First-principles data

Q: What does PBEsol give for Ge_Sn^0 (next to 1 Ge and 3 Sn) in ordered Sn0.25Ge0.625Si0.125 in R3m (simulation box of 32 atoms)?
A: The N(E) within ~0.4 eV of E_F is 0.127 states/eV per atom.

Task: estimate the r2SCAN+rVV10 result for a (100)-cut slab of LaFeSi (thickness ≈ 8 Å, indices referred to the ordered cell).
Answer: N(E) within ~0.2 eV of E_F 1.065 states/eV per atom

Task: estimate the PBEsol result for a (100) film of WMoSi4 (about 8 Å thick ({001} on the underlying tetragonal axes), with Al for the outermost Si).
Answer: vacuum work function 3.36 eV

Q: What does PBEsol give for Cu2CdTiS4 in I-42m?
A: The cell volume per atom is 19.5 Å³/atom.

Q: What does PBE give for a (001)-cut slab of aluminum arsenide (AlAs) (t ≈ 8 Å, outermost Al atoms replaced with In)?
A: The vacuum work function is 4.24 eV.

Q: What does PBEsol give for Vac_Si^0 (site 4 of 7) in ordered Ge0.3Si0.7 in R3m (simulation box of 40 atoms)?
A: The average displacement of first-nearest-neighbor atoms away from the defect site is -0.520 angstrom and the maximum host-atom displacement is 1.527 angstrom.

Q: What does PBEsol give for a CrTiHfN3(110) slab in I4mm (4.3-Å-thick slab)?
A: The magnetic moment is 0.27 μ_B/atom.

Q: What does PBEsol give for In2Al5AsSb6 in Cm?
A: The reciprocal of the direction-averaged inverse hole effective mass is 0.134 m_0.

Task: estimate the PBEsol result for Cd_Al in cubic aluminium phosphide (1 in every 16 substituted) (remark: doubtful).
Answer: substitutional energy 2.00 eV

Q: What does rev-vdW-DF2 give for an ordered Si0.5Ge0.5(11-20) slab in P3m1 (4.0 Å film with H-terminated surfaces)?
A: The VBM depth below vacuum is 5.19 eV.

Task: estimate the PBE result for CuAu-I-type MnPd.
Answer: cell parameter a 2.846 angstrom and unit-cell parameter c 3.658 angstrom
In the lab, it shows a = 2.877, c = 3.585 Å (diffraction).

Q: What does PBEsol give for a titania-II(001) slab (9.8-Å-thick slab)?
A: The VBM depth below vacuum is 7.02 eV.
As measured, TiO2 (P42/mnm) has an ionisation energy of 7.57 eV (single crystal, (001) face, UPS work function plus XPS valence-band edge).

Q: What does revTPSS give for the (010) facet of lead(II) telluride (PbTe) in P6_3/mmc (11.6-Å-thick slab) (remark: doubtful: it includes the strain energy of another functional's geometry)?
A: The surface energy per unit area is 0.29 J m-2.

Q: What does r2SCAN give for N_O (site 2 of 5) in TaVO5 in P2_1/m (x_N = 5%)?
A: The cell spin magnetic moment is 1 μB and the maximum local spin moment is 0.526 μB.

Q: What does PBE give for the (100) surface of TiMoSi2 in Pmn21 (3.9 Å film) (remark: doubtful: it includes the strain energy of another functional's geometry)?
A: The surface energy per unit area is 1.94 J m-2.

Q: What does LDA give for CaHfNP in R3m (remark: doubtful: it includes the strain energy of another functional's geometry)?
A: The enthalpy of formation is -1.63 eV per atom.

Q: What does PBE give for a Na2LiNi3O6(001) slab in P-1 (18.6-Å-thick slab)?
A: The magnetic moment is 0.25 μ_B/atom.

Task: estimate the r2SCAN+D3(BJ) result for a two-dimensional (2D) nanosheet of ordered W0.5Mo0.5S1.25Se0.75 in Cm (thickness 1 layer).
Answer: average nearest-neighbor distance 2.431 angstrom, vertical height h between the lowest and highest atoms 3.312 angstrom, cell parameter a 3.222 angstrom and lattice constant b 11.15 angstrom

Task: estimate the MACE-MPA-0 (machine-learned potential) result for Ca2HfGeO6 in Fm-3m.
Answer: Voigt-Reuss-Hill Poisson ratio ν_VRH 0.332, isotropic aggregate V_P 6.649 km s⁻¹, v_t (polycrystal) 3.338 km s⁻¹ and Debye temperature (elastic) 484.7 K

Q: What does PBE give for O substituting for N in TaMoN2 in P63/mmc (1 in 16)?
A: The N(E) within ~0.4 eV of E_F is 0.275 states/eV per atom.

Task: estimate the AM05 result for the (110) surface of Mn3Zn2Al in P4/mmm (7.8 Å film).
Answer: magnetic moment 1.52 μ_B/atom

Q: What does PBE give for Ta2Nb4N3 in C2/m?
A: The calculated band gap E_g is 0.00 eV.

Q: What does LDA give for a sheet of ZrTe2 in P-3m1 (3 layers)?
A: The N(E) within ~0.2 eV of E_F is 0.340 states/eV per atom.

Task: estimate the WC result for NaBaPbReO6 in F-43m (remark: doubtful: the cell and its end members may not have kept one structure).
Answer: alloy formation enthalpy from the Fm-3m parent compounds NaBa2ReO6 and NaPb2ReO6 -1.850 meV/atom

Task: estimate the PBEsol result for Pt2Si3 in P6_3/mmc.
Answer: cell parameter a 3.904 angstrom and unit-cell parameter c 11.97 angstrom
As measured, Pt2Si3 (P63/mmc) has a = 3.841, c = 11.924 Å (film, X-ray diffraction).

Task: estimate the LDA result for fluorite-type CoSi2 in Fm-3m.
Answer: N(E) within ~0.4 eV of E_F 0.371 states/eV per atom

Q: What does PBEsol give for a (110) film of LiI (about 11 Å thick, with H for the outermost I)?
A: The VBM depth below vacuum is 4.13 eV.

Task: estimate the vdW-DF2 result for a CoPd(10-10) slab in P-3m1 (6.8-Å-thick slab).
Answer: vacuum work function 5.05 eV

Task: estimate the PBEsol result for the (11-20) surface of Al2AsBi in R3m (8.6 Å film).
Answer: VBM depth below vacuum 4.56 eV

Q: What does PET-MAD-S 1.6 (machine-learned potential) give for Au substituting for Zn (next to 1 S and 3 Te) in Mg2Zn4S3Te3 in Cm (1 in 12)?
A: The substitutional energy is 1.67 eV.

Q: What does LDA give for an ordered CdS0.5Se0.5(100) slab in Pmn2_1 (6.3-Å-thick slab)?
A: The surface energy per unit area is 0.46 J m-2.

Task: estimate the r2SCAN result for an AgLiCl2(10-10) slab in R-3m (7.5-Å-thick slab).
Answer: VBM depth below vacuum 6.60 eV